First-principles data

Task: estimate the GGA-PBEsol result for MgCu2 Laves phase (remark: without LO-TO splitting).
Answer: top zone-centre optical mode 314 1/cm

Q: What does LDA give for HgTe in F-43m, no. 216 (uniaxially strained by +1.6% along [110], zero transverse strain) (remark: without LO-TO splitting)?
A: The top zone-centre optical mode is 115 1/cm.
As measured, HgTe (zinc blende, F-43m) has a highest zone-centre phonon of 116 cm⁻¹ (film, 1.5 K, resonant Raman scattering).

Q: What does PET-MAD-S 1.6 (machine-learned potential) give for wurtzite AlSb in P63mc (remark: without LO-TO splitting)?
A: The top zone-centre optical mode is 328 1/cm.
Experiment gives AlSb (F-43m) a highest zone-centre phonon of 319 cm⁻¹ (infrared reststrahlen reflectivity).

Task: estimate the EAM (force field) result for NiAg in P-6m2, no. 187 (remark: without LO-TO splitting).
Answer: top zone-centre optical mode 226 1/cm

Task: estimate the PET-OMat-S (machine-learned potential) result for Ir3PdGeSi3 in Pm, no. 6 (remark: without LO-TO splitting).
Answer: top zone-centre optical mode 406 1/cm

Task: estimate the r²SCAN result for NaNCO in R3m, no. 160 (uniaxial [0001] strain of +2.4%) (remark: without LO-TO splitting).
Answer: top zone-centre optical mode 2273 1/cm

Task: estimate the MACE-MPA-0 (machine-learned potential) result for MgV4O8 in F-43m, no. 216 (remark: without LO-TO splitting).
Answer: top zone-centre optical mode 548 1/cm

Q: What does Stillinger-Weber (force field) give for a 2D sheet of WTe2 (uniaxial strain of -0.8% in the sheet plane, transverse to the shortest primitive vector) (remark: without LO-TO splitting)?
A: The top zone-centre optical mode is 264 1/cm.

Q: What does Tersoff (force field) give for wurtzite Si0.5Ge0.5 (uniaxial [0001] strain of -2.4%) (remark: without LO-TO splitting)?
A: The top zone-centre optical mode is 463 1/cm.
Experiment gives Si0.5Ge0.5 (diamond-type random alloy, Fd-3m) a highest zone-centre phonon of 490 cm⁻¹ (film, 300 K, Raman scattering).

Q: What does GGA-PBEsol give for SnS2O6 in Pa-3, no. 205 (remark: without LO-TO splitting)?
A: The top zone-centre optical mode is 938 1/cm.

Q: What does MACE-MPA-0 (machine-learned potential) give for ZrN in P6_3/mmc, no. 194 (remark: without LO-TO splitting)?
A: The top zone-centre optical mode is 601 1/cm.

Task: estimate the GGA-PBEsol result for In2AlSb2As in P3m1 (remark: without LO-TO splitting).
Answer: top zone-centre optical mode 342 1/cm